When Ag5Cu3S4 (silver copper sulfide) [P2/m] is calculated with r²SCANh, the calculated smallest direct band-gap energy E_g,dir is 1.87 eV, the density ρ is 5.98 g/cm³ and the energy above the convex hull of competing phases is 10 meV atom⁻¹.
We ran r²SCAN+rVV10 on intermetallic Cs2CuBi [Cmcm] and found that its density ρ is 5.48 g/cm³ and its atomisation energy per atom is 2.38 eV/atom.
We ran DFT (r2SCAN) on Gd2LuScS6 (gadolinium lutetium scandium sulfide) [P2_1/c] and found that its density ρ is 5.42 g/cm³, its energy above the convex hull of competing phases is 9 meV atom⁻¹ and its atomisation energy per atom is 5.72 eV/atom.
We ran DFT (r2SCAN) on intermetallic Li2NiCu5 [F222] and found that its density ρ is 7.04 g/cm³, its energy above the convex hull of competing phases is 15 meV atom⁻¹, its atomisation energy per atom is 3.40 eV/atom and its DOS at the Fermi level is 0.30 per eV per atom.
When Ca2AgBiS4 (calcium silver bismuth sulfide) [Fmmm] is calculated with DFT (r2SCAN), the ΔH_f is -1.38 eV/atom.
When Ca2FeMoO6 (P21/c) is measured, the net moment is 0.36 μB/atom (give or take 0.1, with Fe on 4% of the Mo sites, at 5 K, by SQUID magnetometry, on a polycrystal). We ran DFT (r2SCAN) on Ca2FeMoO6 [P21/c] and found that its magnetic moment is 0.40 μB per atom.
When monoclinic Na3Fe2(PO4)3 [C2/c] is calculated with r²SCAN+U, the density ρ is 3.25 g/cm³ and the energy above the convex hull of competing phases is 0 meV atom⁻¹.
We ran a Pourbaix diagram (r²SCAN+rVV10, with tabulated energies of ions and oxides) on Bi2TeSe2 [P3m1] and found that its maximum fraction of atoms other than O and H dissolved or released as gas at pH 1 between −0.7 and 0.7 V is 100 %, its volume of O-bearing solid corrosion products normalised to the parent volume where the parent is least stable in the −0.7 to 0.7 V window at pH 1 is 0.0 and its highest energy above the Pourbaix hull at pH 1 for potentials from −0.7 to 0.7 V is 0.59 eV/atom.
When LuHfTi2Ge2 (lutetium hafnium titanium germanide) [P4/nmm] is calculated with DFT (r2SCAN), the cell volume per atom is 18.9 Å^3/atom.
We ran spin-polarised G₀W₀@HSE06 (with PBEsol+U's spin-orbit coupling added) on MgFeO2 [I41/a] (start: HSE06) and found that its fundamental gap from one-shot GW on top of HSE06 including spin–orbit effects is 3.12 eV, its conduction-band-edge exchange splitting ΔE_ex (G₀W₀/HSE06 + SOC) is 0.00 eV and its separation between the CBM and the lowest empty d state in spin-orbit-corrected one-shot GW starting from HSE06 is 0.00 eV.
We ran DFT-PBE on LuAuGe (lutetium gold germanide) [P6_3mc] and found that its ΔH_f is -0.75 eV/atom.
When TaI2Br3 [Pmmn] is calculated with rev-vdW-DF2, the lattice energy (E_latt) is 79.8 kJ mol⁻¹.
When Ba3Tm4O9 (barium thulium oxide) [R32] is calculated with DFT-PBE, the density ρ is 7.67 g/cm³ and the energy above the convex hull of competing phases is 1 meV atom⁻¹.
We ran DFT (r2SCAN) on K2S2 (potassium sulfide) [P-62m] and found that its optical dielectric constant calculated with r2SCAN is 3.01.
When CoZr2NbS6 (cobalt zirconium niobium sulfide) [P6_322] is calculated with DFT (r2SCAN), the density ρ is 4.62 g/cm³, the energy above the convex hull of competing phases is 96 meV atom⁻¹, the atomisation energy per atom is 5.41 eV/atom and the DOS at the Fermi level is 0.11 per eV per atom.
We ran DFT (r2SCAN) on NbO2 [Immm] and found that its magnetic moment is 0.00 μB per atom.